Simulation summary

| Formula | Space group | Case | Theory | Remark | Result | expt. |
|---|---|---|---|---|---|---|
| Ga5In2As4Sb3 | R3m | - | SOGGA11 | - | volume 27.1 Å³ per atom | - |
| MoWB | Cmcm | - | r²SCAN+SOC | - | energy of formation -0.30 eV per atom | - |
| K2SeSO8 | P1 | - | PBE0 | doubtful: it relaxed to a cell whose proportions differ from the given one's by over 8% | shear modulus (Hill average) 8.82 GPa; Young's modulus (Hill average) 22.68 GPa; highest zone-centre vibration of the computed cell 1307 cm⁻¹; energy of mixing from KSO4 and KSeO4 in the P-1 structure 1.745 meV/atom; Poisson's ratio (Hill average) 0.285; longitudinal speed of sound in a polycrystal 3.408 km/s | - |
| BaSrAu4Ag2Zn4 | C2/m | at 1.5 GPa | DFT-r2SCAN | - | volume 20.9 Å³ per atom | - |
| WC | Fm-3m | on the lattice of TiC | DFT-r2SCAN | - | density of states within about 0.2 eV of the Fermi level 0.494 states/eV per atom | - |
| FeAuF6 | R-3 | +1.6% (10-10) biaxial strain | DFT-PBEsol | - | largest spin moment on one atom 3.468 μB; energy relative to the unstrained cell 1.135 meV/atom; mean in-plane stress, positive in tension 0.773 GPa | - |
| Mg2Au4SeS7 | P1 | - | PBEsol0 | - | volume 19.0 Å³ per atom | - |
| Y3Pd2Ga | P4/mmm | - | DFT-r2SCAN | - | energy of formation -0.84 eV per atom | - |
| MgIn2 | Cmmm | - | DFT-HSE06 | doubtful: it includes the strain energy of another functional's geometry | energy of formation -0.08 eV per atom | - |
| VFe | Pm-3m | - | MS-B86bl | doubtful | volume 12.1 Å³ per atom | volume 12.32 Å³/atom (diffraction) |
| IrPdCuGa | F-43m | -1% biaxial strain in the (001) plane | DFT-HSE06 | without LO-TO splitting | top optical phonon 221 cm⁻¹ | - |
| Rb2N3I | P4/mbm | - | DFT-PBEsol | - | static permittivity 6.6 | - |
| W2Pt3 | I4/mmm | same cell size and shape as Cr2Pt3 | DFT (LDA) | - | density of states within about 0.2 eV of the Fermi level 0.705 states/eV per atom | - |
| LaBiAl2O6 | I4mm | - | DFT-r2SCAN | doubtful: the cell and its end members may not have kept one structure | energy of mixing from BiAlO3 and LaAlO3 in the P4mm structure 11.25 meV/atom | - |
| CrGe2 | P6_222 | - | TASK | - | hole mass (harmonic mean over directions) 1.337 m_e | - |
| MgRh3B | Pm-3m | - | MACE-MPA-0 (machine-learned potential) | without LO-TO splitting | top optical phonon 526 cm⁻¹ | - |
| VGa | Cmmm | - | LAK | - | density of states within about 0.2 eV of the Fermi level 0.680 states/eV per atom; mean Fermi velocity 4.095 10⁵ m/s | - |
| FeNiF6 | R-3 | - | rMS-RPBEl | - | density of states within about 0.2 eV of the Fermi level 0.524 states/eV per atom; spin polarisation near the Fermi level 99.86 %; largest spin moment on one atom 3.752 μB | - |
| Nb3V | Cmcm | - | DFT-PBEsol | - | resistivity at 300 K 31.3 μΩ cm | - |
| MgAgS2O6 | C2/m | - | DFT-HSE06 | - | volume 13.6 Å³ per atom | - |
| BaNiRhGe2 | I-4m2 | - | SevenNet-l3i5 (machine-learned potential) | doubtful: it relaxed to a cell whose proportions differ from the given one's by over 8% | bulk modulus 48 GPa | - |
| AgCu5 | Cmmm | - | HISS | without LO-TO splitting | top optical phonon 219 cm⁻¹ | - |
| MnRu3Sn8 | P422 | - | DFT-r2SCAN | - | net moment 0.34 μB per atom | - |
| Zr4BiAs3Se4 | Cm | - | DFT-PBEsol | - | density of states within about 0.4 eV of the Fermi level 0.206 states/eV per atom; shear modulus (Hill average) 61.13 GPa; Young's modulus (Hill average) 151.7 GPa; highest zone-centre vibration of the computed cell 258.6 cm⁻¹; energy of mixing from ZrAsSe and ZrBiSe in the Immm structure 7.888 meV/atom; Poisson's ratio (Hill average) 0.241 | - |